{"formula": "zircon-type yttrium arsenate", "sg": "I4_1/amd", "xc": "r2SCAN meta-GGA", "remark": "without LO-TO splitting", "highest Γ-point phonon frequency [cm⁻¹]": 887, "experimental value": "highest zone-centre phonon = 896 cm⁻¹ (Raman)"}